Formula  Symmetry  System  expt.  Functional  Remark  Average volume per atom [Å^3/atom]
YNi2SiP  I4mm  -  -  DFT-HSE06  -  14
Sc₃Pd₂Ni  P4/mmm, #123  -  -  MACE-MPA-0 (machine-learned potential)  -  17
Tl₄As₃Bi  P4̄3m, #215  -  -  DFT-PBEsol  -  33
Mg₂GeO₄  Imma, #74  -  Mg2GeO4 (Fd-3m): volume = 10.01 Å³/atom (diffraction)  rigid-ion Morse (force field)  -  11
TaV  P4/nmm, #129  m/n superlattice, m = 2, n = 2  -  DFT-r2SCAN  -  16
TaNb2Pd6Al3  Cmmm  -  -  DFT-HSE06  -  15
Ga₃PAsSb  C222, #21  -  -  PET-OMat-S (machine-learned potential)  -  25
orthorhombic CsPbBr₃  -  -  volume = 39.83 Å³/atom (diffraction)  DFT-r2SCAN  -  38
Bi₂Sb₂S₂Te₃Se  Cm, #8  -  -  DFT (LDA)  -  28
Ba₄Ca₄Ga₃Sn  P1, #1  -  -  PET-OMAD-S (machine-learned potential)  -  35
VMnGa₂  F4̄3m, #216  -  -  rSCAN  doubtful: a missing or small moment may come from starting with too little spin, or none  13
Zn₅Se₂Te₃  R3m, #160  -  -  DFT (LDA)  -  25
CdI2-type ZrSe₂  -  -  -  rev-vdW-DF2  -  25
BaAgBiTe₃  P2₁/m, #11  -  -  DFT-PBEsol  -  33
Zr₄CN₃  Pmmm, #47  -  -  r2SCAN+SOC  -  12
double perovskite Sr₂AlTaO₆  -  -  -  DFT-PBEsol  -  12
ScInZnSe₃  Cmcm, #63  -  -  rev-vdW-DF2  -  24
Mg2SnO4  Pbam  -  -  PET-OMAD-S+D3(BJ) (machine-learned potential)  -  11
YCoAl₅  P4/mmm, #123  [100] axis strained uniaxially by +3%  -  DFT-HSE06  -  17
MgLu₃O  Pmmm, #47  -  -  SevenNet-l3i5 (machine-learned potential)  doubtful: it relaxed to a cell whose proportions differ from the given one's by over 8%  20
Sb₃S₂  I4/mmm, #139  -  -  r2SCAN+rVV10  -  25
FeB-type HfSi  -  -  volume = 16.97 Å³/atom (diffraction)  DFT-PBEsol  -  17
Ga2Al2P3Sb  R3m  -  -  mBEEF  -  22
YAg₂GaSi  Cmcm, #63  -  -  HSEsol  -  18